orthorhombic barium disilicide, under biaxial strain of -0.8% in the (010) plane by SG4 -> volume per atom 27.1 Å³ per atom; vs lab value: unstrained BaSi2 (Pnma): volume 29.03 Å³/atom (diffraction)
BaMg2AgIn (I4mm) by r2SCAN+SOC -> volume per atom 28.4 Å³ per atom
BaSrPtO$_{3}$ (barium strontium platinum oxide) (C2/m) by HSE06 -> volume per atom 16.3 Å³ per atom
BaLaPd2P2 (P-3m1), at 1.5 GPa by MS0 -> volume per atom 22.3 Å³ per atom
Li$_{2}$TlInI$_{4}$ (lithium thallium indium iodide) (P2/m) by r2SCAN -> volume per atom 34.7 Å³ per atom
RbBeAs (rubidium beryllium arsenide) (P$\bar{6}$m2) by MS2 -> volume per atom 24.3 Å³ per atom
AcLuO$_{2}$Se (C2/m) by PBEsol -> volume per atom 19.0 Å³ per atom
Cs$_{2}$TiF$_{4}$Cl$_{2}$ (C2/m), under 2 GPa by HISS -> volume per atom 21.6 Å³ per atom
HHgOF (Pnma) by AM05 -> volume per atom 13.0 Å³ per atom; vs lab value: HHgOF (P212121): volume 12.59 Å³/atom (diffraction)
strontium orthostannate (Cmce), under biaxial strain of -2% in the (100) plane by r2SCAN -> volume per atom 14.5 Å³ per atom
Na2AgNbO4 (I-42m) by r2SCAN+D3(BJ) -> volume per atom 15.6 Å³ per atom
LiInC (lithium indium carbide) (F$\bar{4}$3m) by TM -> volume per atom 12.8 Å³ per atom